Computed values

| Formula | Space group | Method | Result | experiment |
|---|---|---|---|---|
| O13 S4 Sr1 | C2/c, monoclinic | r2SCAN+rVV10 | formation enthalpy -1.6 eV/atom | - |
| BaY2Se4 | Pnma | r2SCAN+rVV10 | cell volume per atom 29 Å³ per atom | - |
| In1 Li1 Pd2 | I4/mmm, tetragonal | r2SCAN | cell volume per atom 16 Å³ per atom | - |
| Ba1 H1 P1 Pt1 | P2₁3, cubic | r2SCAN | formation enthalpy -0.8 eV/atom | - |
| Cu2 Si4 Sr3 | P6̄2m, hexagonal | r2SCAN+rVV10 | net magnetic moment μ 0.0 Bohr magnetons per atom | - |
| BaSr2Sb2 | P-3m1 | r2SCAN+rVV10 | net magnetic moment μ 0.0 Bohr magnetons per atom | - |
| Ge1 Na2 S3 | P2₁/c, monoclinic | r2SCAN | net magnetic moment μ 0.0 Bohr magnetons per atom | - |
| 1T-zirconium(IV) selenide | - | r2SCAN with independent particles and r2SCAN's gap | ion-clamped dielectric constant within the independent-particle approximation (IPA) 10.78; polarization anisotropy of the absorption onset 0.14 eV | - |
| Li1 Se2 Y1 | P3m1, trigonal | r2SCAN+rVV10 | density ρ 4.44 g/cm³; energy above the convex hull of competing phases 22 meV atom⁻¹; crystal binding energy relative to isolated atoms 4.78 eV/atom | - |
| InAlS3 | Cmc21 | r2SCAN+rVV10 | formation enthalpy -1.0 eV/atom | - |
| nevskite (bismuth monoselenide) | - | r2SCAN+rVV10 | density ρ 7.96 g/cm³; energy above the convex hull of competing phases 5 meV atom⁻¹; crystal binding energy relative to isolated atoms 2.98 eV/atom; electronic density of states at the Fermi level N(E_F) 0.06 per eV per atom | density 7.98 g/cm³ |
| Sc2B2S | R-3m | r2SCAN | bulk resistivity at room temperature 18 μΩ cm | - |
| C₄H₅O₂N₃ | P1, triclinic | HSE06+D3 | cell volume per atom 9 Å³ per atom | volume 9.69 Å³/atom (105 K, diffraction) |
| Rh3 Sc1 Si7 | R3̄c, rhombohedral | r2SCAN | width of the photon-energy range with indefinite permittivity 0.00 eV; chroma C* 0.00; L* 76; redness (a*) 0.00; color coordinate b* 0.00; plasma energy (minimum over polarisation directions) 1.19 eV | - |
| Cl4 F1 Sb1 | I4̄, tetragonal | an independent-particle absorption spectrum (r2SCAN+rVV10, shifted to HSE06's gap) | double refraction for 589 nm light 0.129; real refractive index (589 nm) 1.82; calculated optical absorption edge minus bandgap 0.23 eV | - |
| B6 Ba2 Pt9 | P6/mmm, hexagonal | r2SCAN | cell volume per atom 16 Å³ per atom | - |
| K3 S1 Sb1 Se3 | R3c, rhombohedral | r2SCAN+rVV10 | density ρ 3.43 g/cm³; energy above the convex hull of competing phases 1 meV atom⁻¹; crystal binding energy relative to isolated atoms 3.13 eV/atom | - |
| CsCl-type HoZn | - | PBEsol | bulk resistivity at room temperature 71 μΩ cm | - |
| I3 P1 Zn3 | P3₁, trigonal | r2SCAN+rVV10 | net magnetic moment μ 0.0 Bohr magnetons per atom | - |
| Hg1 Zr2 | I4/mmm, tetragonal | PBEsol | net magnetic moment μ 0.0 Bohr magnetons per atom | - |
| Ca2 Cl3 N1 Na2 | R3̄m, rhombohedral | HSE06 | calculated direct band gap 3.42 eV | - |
| GaBr (gallium monobromide) | P3̄m1, trigonal | r2SCAN+rVV10 | formation enthalpy -0.5 eV/atom | - |
| MoS2 | C2/m | HSE06 | calculated energy gap 0.0 eV | - |
| ordered K₀.₅Na₀.₅AlTe₂ | I422, tetragonal | r2SCAN | net magnetic moment μ 0.0 Bohr magnetons per atom | - |